DFT results

Formula & Symmetry & Case & Method & Theoretical band gap E_g [eV] & expt. \\
\hline
Ta₂W₂Mo & Fmm2 & -0.8% uniaxial strain along [001] & rev-vdW-DF2 & 0.00 & - \\
wurtzite zinc monoselenide & P6₃mc & - & GW (G₀W₀@PBEsol) & 2.36 & band gap = 2.83 eV (wurtzite, 300 K, direct) \\
Ba4PdO6 & R-3c & - & HSE06@PBE & 2.90 & - \\
In2BiBr & Imm2 & - & GGA-PBE & 0.00 & - \\
Ga3AlP2As2 & Cm & +1.5% uniaxial strain along [001], other dimensions held & PBE+D3(BJ) & 1.06 & - \\
Pb₂STe & P4/nmm & at 1.5 GPa & mBJ & 0.74 & - \\
cubic perovskite GeTiO₃ & - & - & HSE & 3.18 & - \\
YScGaN₃ & Cm & -1% biaxial strain in the (001) plane & GGA-PBEsol & 0.67 & - \\
VSSe & - & 2D sheet & BLYP & 0.22 & - \\
In₂PBr & P6̄m2 & - & HSE06@PBE & 1.06 & - \\
vanadium dibromide (VBr₂) & P3̄m1 & on the lattice of VI2 & r²SCANh & 3.41 & - \\
CdZnS₂ & R3m & - & HSE06@PBE & 2.38 & - \\
HfZrSe4 & P-3m1 & +1% biaxial strain in the (0001) plane & PBE+D3(BJ) & 0.15 & - \\
VSnS₃Se & P2₁/m & - & PBE+D3(BJ) & 0.00 & - \\
InGaSb₂ & R3̄m & - & revPBE+D3(BJ) & 0.00 & Ga0.5In0.5Sb (alloy, F-43m): band gap = 0.43 eV \\
Rb5AgTe3 & P-62m & at 4 GPa & HSE06@PBE & 1.62 & - \\
perovskite RbMnF3 & Pm-3m & - & LDA+U & 4.12 & - \\
LuYO₃ & P3m1 & - & HSE & 5.96 & - \\
MoCoAl₂ & P4/mmm & - & GGA-PBE & 0.00 & - \\
Mg₄PbSiO₈ & F4̄3m & - & PBE0 & 4.14 & - \\
K₄Ga₄SSe₇ & P3m1 & at 2 GPa & r²SCAN & 0.00 & - \\
SnGeSeTe & R3m & +3.38% shear strain between [0001] and [1-100] & HSE06@PBE & 0.55 & - \\
Ga2PAs & F-43m & - & HSE & 1.90 & Ga2PAs (alloy, F-43m): band gap = 2.0 eV (300 K) \\
ScGaN₂ & Fd3̄m & - & GGA-PBE & 1.36 & - \\
NbZrCN & R3m & at 10 GPa & GGA-PBEsol & 0.00 & - \\
BaSrHf2O6 & P4/mmm & +1.5% biaxial strain in the (110) plane & HSE06@PBE & 5.27 & - \\
CoPt₃Al₆ & P3m1 & +1.6% biaxial strain in the (0001) plane & LAK & 0.00 & - \\
Mo₂GeSi₃ & Amm2 & on the lattice of Ta2GeSi3 & GGA-PBEsol & 0.00 & - \\
HfTi3O8 & C222 & +0.75% uniaxial strain along [100] & GFN1-xTB (tight binding) & 1.62 & - \\
Sn₂HfZrO₆ & P4/mmm & - & WC & 1.71 & - \\
Co3InN & Pm-3m & spins ferromagnetic & r²SCAN & 0.00 & - \\
Cd₂Zn₂PbGeO₈ & Pmm2 & - & r²SCAN & 0.71 & - \\